Crystal; Space group; Case; Theory; Cell volume per atom [Å³/atom]; experiment
intermetallic MgHfPtZn; F-43m; -; r2SCAN meta-GGA; 16.4; -
Cs5BiHfO3 (cesium bismuth hafnium oxide); Cmc21; -; r2SCAN+rVV10; 37.4; -
CsRb5BaBi4Zr4O18; P2/m; -; r2SCAN meta-GGA; 18.0; -
intermetallic Mn2FeSn3; Cmmm; -; r2SCAN meta-GGA; 19.3; -
Sc2Ge3Br12; P-31m; -; r2SCAN+rVV10; 29.7; -
TiBO3; C2/c; -; r2SCAN+U; 9.5; TiBO3 (R-3c): volume 9.42 Å³/atom (diffraction)
Y5Ir2O12 (yttrium iridium oxide); C2/m; -; r2SCAN meta-GGA; 13.2; -
GdAgHg4Cd6Te6Se6; P1; -; r2SCAN+rVV10; 31.7; -
Ba2AcAlO5 (barium actinium aluminum oxide); I4/mcm; -; HSE06 hybrid DFT; 15.9; -
Sr(HS2)(SH); P21; -; r2SCAN+rVV10; 18.2; -
KBiO3 (potassium bismuth oxide); R-3c; NM calculation; r2SCAN+rVV10; 16.9; -
Rb15Ga(BF4)Br15; R3m; -; r2SCAN+rVV10; 35.5; -
BaAg3Sb2 (barium silver antimonide); C2/m; -; r2SCAN+rVV10; 25.6; -
Mn2Co3Ga; P-3m1; -; r2SCAN meta-GGA; 11.8; -
In2Ga3AlAs6 (indium gallium aluminum arsenide); P21; -; r2SCAN+rVV10; 24.2; -
intermetallic TaNiPd2; I4/mmm; -; r2SCAN meta-GGA; 14.2; -
K2CaSnCl6 (potassium calcium tin chloride); P21/c; -; r2SCAN+rVV10; 28.8; -
InS; Pbca; -; r2SCAN meta-GGA; 26.2; InS (Pnnm): volume 23.29 Å³/atom (diffraction)
Al2SeS; R3m; -; HSEsol; 23.9; -
Zr6SiSb2; P-6; -; r2SCAN meta-GGA; 21.9; -
Sr2FeTiO6 (strontium iron titanium oxide); Fm-3m; -; r2SCAN meta-GGA; 11.6; -
Sc3GaO6; R-3; -; HSE06 hybrid DFT; 11.3; -
Tl2Zr4Te5 (thallium zirconium telluride); R3m; NM calculation; r2SCAN+rVV10; 26.5; -
HgBe2Se3; C2221; -; r2SCAN+rVV10; 20.5; -
CaW4Ru45Os6; P3m1; -; r2SCAN meta-GGA; 13.8; -
intermetallic MnFeOs2; Ama2; -; r2SCAN meta-GGA; 13.2; -
Ta48CrSi15 (tantalum chromium silicide); P1; -; r2SCAN meta-GGA; 16.8; -
Ni2ZnGaGe2; R3m; -; DFT (PBEsol); 14.6; -
Mg2As2O7; P21; -; r2SCAN meta-GGA; 11.9; Mg2As2O7 (C2/m): volume 11.77 Å³/atom (diffraction)
CsSiAsTe; P-1; -; r2SCAN meta-GGA; 37.3; -
ScIn7O12; R3; -; r2SCAN meta-GGA; 12.6; -
ZnAl2S4; Fd-3m; -; r2SCAN meta-GGA; 17.9; volume 17.88 Å³/atom (diffraction)